DFT results

rev-vdW-DF2 gives trigonal Hf3 S1 Se1 Te4 in #156 (at a pressure of 4 GPa) a cell volume per atom of 25.1 A^3/atom.
HSE06+D3 predicts that C20H8N2S4 in P21/c (at 2 GPa) has a cell volume per atom of 10.7 A^3/atom. In experiments on C20H8N2S4 (P21/c) at ambient pressure, the volume is 11.75 Å³/atom (173 K, diffraction).
rSCAN predicts that tetragonal Au1 Ga1 Se2 in #84 has a cell volume per atom of 31.1 A^3/atom.
MACE-MPA-0 (machine-learned potential) predicts that hexagonal Eu1 Mg5 in #191 has a cell volume per atom of 27.1 A^3/atom. As measured, Eu1 Mg5 (P63/mmc) has a volume of 28.07 Å³/atom (diffraction).
r2SCAN+D3(BJ) gives trigonal S (sulfur) in #154 (at a pressure of 0.5 GPa) a cell volume per atom of 23.0 A^3/atom. In experiments on S (Fddd) at ambient pressure, the volume is 25.52 Å³/atom (diffraction).
LDA gives cubic Pt2Si (diplatinum silicide) in #225 a cell volume per atom of 15.0 A^3/atom. Measurements on Pt2Si (I4/mmm) find a volume of 15.49 Å³/atom (diffraction).
PBEsol gives Zr3As in I-4 a cell volume per atom of 20.2 A^3/atom.
PBEsol gives Ni2CuSn4 in R-3m a cell volume per atom of 18.4 A^3/atom.